Computed values

| Formula | Symmetry | System | Functional | Remark | Result | observed |
|---|---|---|---|---|---|---|
| CdZn3SeTe3 | P3m1 | at 1.5 GPa | GGA-PBE | - | computed energy band gap 0.23 eV | - |
| orthorhombic V-W compound VW2 | Fmmm, #69 | (001) plane strained biaxially by -1.6% | GGA-PBEsol | - | cell parameter a 3.049 Å; unit-cell edge length b 4.358 Å; c 13.18 Å; density ρ 15.87 g/cm3; mean nearest-neighbor separation 2.641 Å; shortest bond length from W to its first coordination sphere 2.641 Å | - |
| rhombohedral lithium bismuth telluride Li3BiTe3 | R3c, #161 | - | PET-MAD-S 1.6+D3(BJ) (machine-learned potential) | - | bulk modulus K 20 GPa | - |
| orthorhombic scandium lead zirconium oxide Sc2PbZrO6 | Pmn21, #31 | - | GGA-PBE | - | formation energy per atom -2.96 eV per atom | - |
| rhombohedral Mg-Cu-Au compound Mg2Cu3Au | R-3m, #166 | - | SevenNet-0 (machine-learned potential) | - | c44 27.87 GPa | - |
| monoclinic potassium chromium trifluoride | - | (001) plane strained biaxially by -1.6% | GGA-PBE | - | atomic volume 15.0 A^3/atom | unstrained KCrF3 (C2/m): volume = 14.55 Å³/atom (diffraction) |
| monoclinic Sc2GeSiO7 | Cm, #8 | with the lattice vectors of In2GeSiO7 | LDA | doubtful | hole eff. mass (directional harmonic avg.) 2.977 m_e | - |
| ruthenium nickel chloride RuNiCl6 | - | ultrathin sheet | GGA-PBEsol | - | lowest zone-center optical phonon frequency (negative if imaginary) 116.6 cm⁻¹ | - |
| Be5Hf | P6/mmm | +4.5% shear strain between [1-100] and [0001] | LDA (VWN) | - | average DOS within approximately ±0.2 eV of the Fermi level 0.238 states/eV per atom | - |
| Al3PAs2 | Imm2 | - | GGA-PBE | - | atomic volume 22.7 A^3/atom | - |
| rhombohedral gallium(III) selenide | R-3c, #167 | under 2 GPa pressure | GGA-PBEsol | - | N(EF) 0.014 states/eV per atom | - |
| monoclinic silicon | C2/m, #12 | +2.4% strain applied along the [100] axis | Tersoff (force field) | - | atomic volume 21.2 A^3/atom | unstrained Si (Fd-3m): volume = 20.02 Å³/atom (298 K, diffraction) |
| tungsten diselenide | - | ultrathin sheet | GGA-PBEsol | - | mean nearest-neighbor separation 2.544 Å; height difference Δz between the highest and lowest atoms 3.462 Å; cell parameter a 3.228 Å; W-site bond length averaged over the 6 nearest neighbours 2.544 Å | - |
| tetragonal tungsten digermanide | I4/mmm, #139 | under 1.5 GPa pressure | r²SCAN | without LO-TO splitting | highest phonon wavenumber at q = 0 (without LO–TO splitting) 277 cm⁻¹ | - |
| BeNi | Pm-3m | - | GGA-PBEsol | - | atomic volume 8.6 A^3/atom | - |
| tetragonal barium manganese vanadium oxide Ba2MnVO6 | P4/mmm, #123 | - | MACE-MPA-0 (machine-learned potential) | - | atomic volume 13.1 A^3/atom | - |
| TiWNi2 | P4/mmm | - | MACE-MPA-0 (machine-learned potential) | - | c44 92.91 GPa; νH 0.340; longitudinal sound velocity vl (polycrystalline) 5.164 km/s; transverse elastic wave velocity in the polycrystal 2.544 km/s; ΘD (elastic) 358.9 K | - |
| hexagonal ordered MnSe0.5Te0.5 | P-6m2, #187 | - | BLYP | doubtful | average DOS within approximately ±0.2 eV of the Fermi level 0.110 states/eV per atom | - |
| monoclinic Pd-Ni-Cu-Ag compound PdNiCuAg | Cm, #8 | - | SevenNet-l3i5 (machine-learned potential) | - | arithmetic mean of the Voigt and Reuss shear moduli 45.60 GPa; isotropic Young's modulus in the Voigt–Reuss–Hill (VRH) scheme 123.5 GPa; νH 0.355; longitudinal sound velocity vl (polycrystalline) 4.533 km/s; transverse elastic wave velocity in the polycrystal 2.151 km/s; ΘD (elastic) 297.7 K | - |
| V3B2 | P4/mbm | +4.5% shear strain between [001] and [100] | r²SCAN | - | average DOS within approximately ±0.2 eV of the Fermi level 0.330 states/eV per atom; E_strain 13.96 meV per atom; shear stress 10.14 GPa | - |
| monoclinic WZr3Ge3Si5 | P2, #3 | +6.75% [010]/[100] shear strain | revPBE | - | average DOS within approximately ±0.4 eV of the Fermi level 0.291 states/eV per atom | - |
| orthorhombic indium phosphate | Pnma, #62 | +2.4% strain applied along the [010] axis | SCAN | - | computed smallest valence-to-conduction band gap at the same k-point 3.591 eV | - |
| rhombohedral ordered In0.4Al0.6As | R3m, #160 | - | PET-OMat-S+D3(BJ) (machine-learned potential) | - | atomic volume 24.9 A^3/atom | - |
| Sr3HfMn2O9 | P-3m1 | - | PBE+U | - | formation energy per atom -2.87 eV per atom | - |
| Sb4As3I3 | C2/m | -2% biaxial strain in the (001) plane | PBE+D3(BJ) | - | atomic volume 29.2 A^3/atom | - |
| HgCl | I4/mmm | - | B3LYP | - | computed smallest valence-to-conduction band gap at the same k-point 4.260 eV | - |
| rhombohedral ordered Mg2Si0.5Ge0.5 | R-3m, #166 | - | PET-MAD-S 1.6 (machine-learned potential) | - | lowest zone-center optical phonon frequency (negative if imaginary) 114.2 cm⁻¹ | - |
| LaYNb2O8 | C2 | - | LDA | doubtful: it includes the strain energy of another functional's geometry | formation energy per atom -3.50 eV per atom | - |
| α-cadmium sulfate | Pmn21, #31 | - | PW91 | - | computed smallest valence-to-conduction band gap at the same k-point 3.239 eV | - |
| monoclinic WGePbO6 | P2, #3 | under 2 GPa pressure | GGA-PBEsol | - | hole eff. mass (directional harmonic avg.) 2.250 m_e | - |
| monoclinic ordered NiGe0.25Si0.75 | Pm, #6 | - | GGA-PBEsol | - | cell parameter a 5.181 Å; unit-cell edge length b 3.359 Å; c 5.584 Å; density ρ 6.693 g/cm3; mean nearest-neighbor separation 2.279 Å; lattice angle β of the conventional cell 90.07 deg | - |
| hexagonal Nb2Ta4C3N3 | P-62m, #189 | - | PBE+rVV10L | - | average DOS within approximately ±0.4 eV of the Fermi level 0.507 states/eV per atom | - |